DFT results

Al3 As2 Ga3 Sb4 [Cm], -2.4% biaxial strain parallel to (100), zero out-of-plane strain / GGA-PBE / average electron effective mass 0.13 mₑ
monoclinic InSe / PBE+D3(BJ) / average volume per atom 26 Å³/atom
AlInO3 (aluminum indium oxide) [P63/mmc] / GGA-PBEsol / calculated energy band gap 2.3 eV
Nb2CrN3 (niobium chromium nitride) [P-6m2], pressurized to 4 GPa / LAK / mean density of states in a window of roughly ±0.2 eV centred on E_F 0.438 states/eV per atom
intermetallic Fe6GaSn [P4/mmm] / GGA-PBEsol / mean density of states in a window of roughly ±0.2 eV centred on E_F 0.533 states/eV per atom / spin polarization around the Fermi energy -66.88 % / highest spin moment of any atom 2.320 μB
B2 NiMn [Pm-3m] / GGA-PBEsol / crystal density 7.992 g/cm3 / ⟨d_NN⟩ 2.484 Å / lattice parameter a 2.869 Å / ⟨d⟩ from the Ni site to its 8 NNs 2.484 Å [experiment: a = 2.97 Å (β, cubic, powder, precipitate isolated from aged Fe-Ni-Mn martensite, X-ray diffraction)]
Ba1 Mg1 O7 Te2 [Ama2], -3% axial strain in the [100] direction / LAK (remark: doubtful) / directionally averaged hole effective mass (harmonic mean) 1.534 mₑ
Pb3 S2 Se1 [P3m1], pressurized to 4 GPa / vdW-DF2 / average volume per atom 35 Å³/atom
brookite TiO2, -2% axial strain in the [001] direction / GFN1-xTB (tight binding) / average volume per atom 10 Å³/atom [experiment: unstrained TiO2 (Pbca): volume = 10.72 Å³/atom (diffraction)]
ScIn3O6 (scandium indium oxide) [Cm] / GGA-PBEsol / directionally averaged hole effective mass (harmonic mean) 2.250 mₑ
Li2TaNbO6 [C2/c] / r²SCAN+rVV10 / energy difference ΔE with respect to the C2 ordered configuration -0.068 meV atom⁻¹
YMoSe3 (yttrium molybdenum selenide) [P3m1], +2.4% (0001) biaxial strain / LDA / net spin moment 0.2 μB/atom
Ge2 N8 Si3 Sn1 [C2], -1.6% (001) biaxial strain / LDA / calculated energy band gap 2.4 eV
Ti2NbVO8 [Immm], -2.4% biaxial strain in the (010) plane / SCAN / net spin moment 0.2 μB/atom
Ba2 H3 N1 O6 [P-62m], ε = +2% along [0001], all other strain components zero / GGA-PBEsol / lowest optical-branch frequency at the BZ center (negative for an imaginary mode) -42.26 cm⁻¹ / average high-frequency dielectric constant 2.954 / n_∞ (orientational average) 1.719 / extraordinary minus ordinary refractive index -0.046 [experiment: unstrained Ba2 H3 N1 O6 (P-62m): size of the birefringence = 0.08 (at 589.6 nm, retardation in a polarizing microscope)]
PtPdSi2 [Pmc21], -1% uniaxial strain along [001] / rev-vdW-DF2 / mean density of states in a window of roughly ±0.2 eV centred on E_F 0.244 states/eV per atom / energy relative to the unstrained structure 0.905 meV atom⁻¹ / uniaxial normal stress (compression negative) -1.856 GPa
CsCuCl3 (cesium copper chloride) [P63/mmc], pressurized to 1 GPa / SevenNet-l3i5 (machine-learned potential) / average volume per atom 26 Å³/atom [experiment: CsCuCl3 (P6122) at ambient pressure: volume = 26.94 Å³/atom (diffraction)]
EuIn2Al2 [Imm2] / GGA-PBEsol / calculated energy band gap 0.0 eV
TiSnS4, sheet / GGA-PBEsol (remark: doubtful) / vacuum work function 6.6 eV
CuAu-ordered Al0.5Ga0.5As [P-4m2] / GGA-PBEsol / calculated E_g^dir 0.997 eV
Pb3HfTi2O9 (lead hafnium titanium oxide) [Cmmm], pressurized to 4 GPa / LDA / average volume per atom 12 Å³/atom
Cd4 Mg2 Se3 Te3 [P3m1], -1.6% axial strain in the [11-20] direction / GGA-PBEsol / average volume per atom 30 Å³/atom
As1 Ge1 Pd2 Sr1 [I4mm] / GGA-PBEsol / mean density of states in a window of roughly ±0.2 eV centred on E_F 0.485 states/eV per atom
Al3AgSn [Cm], at 5 GPa / GGA-PBEsol / longest Al–neighbour distance in the first coordination sphere 3.142 Å / (V − V_0)/V_0 -5.806 %